First-principles data

1. C15 Fe2Sc, magnesium atom occupying a scandium lattice site (MgSc), 1 out of 8: SevenNet-l3i5 (machine-learned potential) energy of substitution 0.7 eV
2. InScO3 [R-3], (0001) surface plane, d_slab = 4.7 Å: HSE06 calculated direct band gap 3.638 eV
3. ordered In0.5Ga0.5N [Pmc2_1], (010) surface plane, d_slab = 11.8 Å: HSE06@PBE VBM depth below vacuum 5.8 eV
4. Sc2InN3 [Immm], (010) surface, 6.9 Å film: PBE surface energy 1.0 J m-2
5. ordered MgSn0.5Ge0.5O3 [R3], aluminum atom occupying a tin lattice site (AlSn), 1 out of 4: PBE net spin magnetisation per cell 1 μB, largest single-site spin moment (m_max) 0.116 μB
6. Ga2Ag2ZrSr [Imm2], (100) surface plane, d_slab = 6.4 Å: PBE nearest-neighbor distance averaged over all atoms 2.750 angstrom, separation of the film's two opposite outermost atomic planes 5.402 angstrom, minimum atomic pair distance r_min 2.582 angstrom
7. D022 Ni3V [I4/mmm], (100) surface plane, d_slab = 7.1 Å: r2SCAN work function 4.8 eV
8. Ti2CuAl [Pmmm], neutral N interstitial, 32-atom cell: PBE density of states within about 0.4 eV of the Fermi energy 0.911 states/eV per atom
9. ordered Mg0.5Cd0.5 [Amm2]: r2SCAN density of states within about 0.4 eV of the Fermi energy 0.252 states/eV per atom
10. face-centered cubic Li, (001) surface plane, d_slab = 4.3 Å: r2SCAN (remark: doubtful: it includes the strain energy of another functional's geometry) surface energy 0.5 J m-2
11. ordered Mg0.5Zn0.5O [R-3m], (11-20) surface plane, d_slab = 9.0 Å: PBEsol+U electron affinity 3.6 eV
12. ordered ZnS0.5Se0.5 [R3m]: PET-OMat-S (machine-learned potential) cell volume per atom 22 Å^3/atom
13. face-centered cubic Zn, (001) surface plane, d_slab = 9.6 Å: PBEsol nearest-neighbor distance averaged over all atoms 2.703 angstrom, minimum atomic pair distance r_min 2.703 angstrom
14. AlFe [Pm-3m], (110) surface, 4.0 Å film: PBEsol work function 4.5 eV
15. VZrC2 [P4/mmm], neutral vacancy on the carbon sublattice (v_C) (next to 4 V and 2 Zr), biaxially strained by +1.5% in the (001) plane, cell of 32 atoms: PBE density of states within about 0.4 eV of the Fermi energy 0.394 states/eV per atom
16. GaPO4 [I-4], (100) surface plane, d_slab = 4.9 Å: PBE0@PBE VBM depth below vacuum 10.0 eV
17. NiPdSi2 [Pmn2_1], (100) surface plane, d_slab = 10.2 Å: LDA (remark: doubtful: it includes the strain energy of another functional's geometry) surface energy 2.0 J m-2
18. PtCo2Ir [I-4m2]: PBE magnetic moment per atom 0.9 μ_B/atom
19. In2GaAl3N6 [Cm], neutral N vacancy (next to 3 Al and 1 In), 36-atom cell: PBE+D3 (remark: doubtful) net spin magnetisation per cell 0.240 μB, largest single-site spin moment (m_max) 0.016 μB
20. ferroelectric NbLiO3, (11-20) surface plane, d_slab = 5.1 Å: PBEsol electron affinity 2.8 eV [experiment: NbLiO3 (R3c): electron affinity 1.5 eV]
21. zinc-blende AlAs [F-43m], neutral Al-on-As antisite, 54-atom cell: PBE0 (remark: doubtful) calculated widest band gap in the vicinity of the Fermi level 0.902 eV, net spin magnetisation per cell 2 μB [experiment: undoped AlAs (zincblende, F-43m): band gap 2.15 eV (298 K)]
22. CaCl2 [Fm-3m]: PET-MAD-S 1.6+D3(BJ) (machine-learned potential) cell volume per atom 25 Å^3/atom [experiment: CaCl2 (Pnnm): volume 28.09 Å³/atom (diffraction)]
23. Co3Mn [Pmmm], (110) surface plane, d_slab = 6.1 Å: r2SCAN density of states within about 0.2 eV of the Fermi energy 0.812 states/eV per atom, spin polarisation near the Fermi level -65.54 %, largest single-site spin moment (m_max) 3.875 μB
24. TaV4, (110) film, about 8 Å thick ({321} on the underlying cubic axes), with Ti for the outermost V: PBEsol density of states within about 0.2 eV of the Fermi energy 1.472 states/eV per atom